When a sheet of InGa5Te5Se (+0.75% biaxial strain in its plane) is calculated with DFT-PBEsol (remark: doubtful), the electron affinity is 3.87 eV.
We ran DFT-PBE on Pt2Ni2GeSi3 (space group #6) ((001) biaxial strain, ε = +1.6%) and found that its N(E) within ~0.2 eV of E_F is 0.321 states/eV per atom.
When Ga2AlP3 (space group #119) is calculated with GW (G0W0 from PBE), the calculated lowest direct bandgap is 2.458 eV.
When MnP-type nickel monosilicide (space group #62) ((001) biaxial strain, ε = +2.4%) is calculated with DFT-PBE, the longest Ni bond length in the first coordination shell is 2.746 Å and the strain component in the direction normal to (001) is -2.451 %.
When Y2PTe2S (space group #164) (at 2 GPa) is calculated with DFT (r2SCAN), the a-axis length is 3.897 Å, the length of lattice vector c is 10.94 Å, the theoretical density is 5.724 g/cm³, the mean nearest-neighbour (NN) spacing is 2.787 Å, the d_min(P–first shell) is 2.874 Å and the longest P bond length in the first coordination shell is 2.874 Å.
When TaMoN2 (space group P3m1) is calculated with PET-OMAD-S (machine-learned potential) (remark: without LO-TO splitting), the highest-frequency Γ mode without LO–TO splitting is 705 cm⁻¹.
We ran HSE06@PBE on rutile SnO2 (space group P42/mnm) (-3% uniaxial strain along [001]) and found that its calculated band gap E_g is 2.93 eV. As measured, unstrained SnO2 (rutile, P42/mnm) has a band gap of 3.5 eV.
When BaSrZrSnO6 (space group P4/mmm) is calculated with HSE06@PBE, the calculated lowest direct bandgap is 3.954 eV.
When Li2ZrN2 (lithium zirconium nitride) (space group #164) (uniaxial strain ε = +1.5% along [11-20]) is calculated with PET-OMat-S+D3(BJ) (machine-learned potential), the strain energy E_s is 2.364 meV/atom and the σ (uniaxial, tension positive) is 5.079 GPa.
We ran DFT-PBEsol on HfSi3C2Ge2 (space group P3m1) and found that its N(E) within ~0.2 eV of E_F is 0.293 states/eV per atom.
When Pb2TiVS6 (space group #25) is calculated with DFT (r2SCAN), the magnetization M is 0.10 μB per atom.
When Ti2CuAl (space group Pmmm) is calculated with DFT-PBE, the longest Ti bond length in the first coordination shell is 2.909 Å.
When ordered InTe0.5Se0.5 (space group #123) is calculated with DFT-PBEsol, the lowest q = 0 optical phonon frequency ν_opt (minus sign if imaginary) is -31.55 cm⁻¹.
When double perovskite Ba2NiMoO6 (space group Fm-3m) is calculated with DFT-PBE, the a-axis length is 8.117 Å, the theoretical density is 6.524 g/cm³ and the mean nearest-neighbour (NN) spacing is 2.145 Å. In experiments on it, a = 8.049 Å (diffraction).
We ran MACE-MPA-0 (machine-learned potential) on BaSrCu2O4 (space group Amm2) (-0.8% uniaxial strain along [100]) and found that its strain energy E_s is 0.468 meV/atom and its σ (uniaxial, tension positive) is -1.179 GPa.
When CoNiAl2 (space group #31) is calculated with DFT-PBEsol, the ΔE_f is -0.32 eV/atom.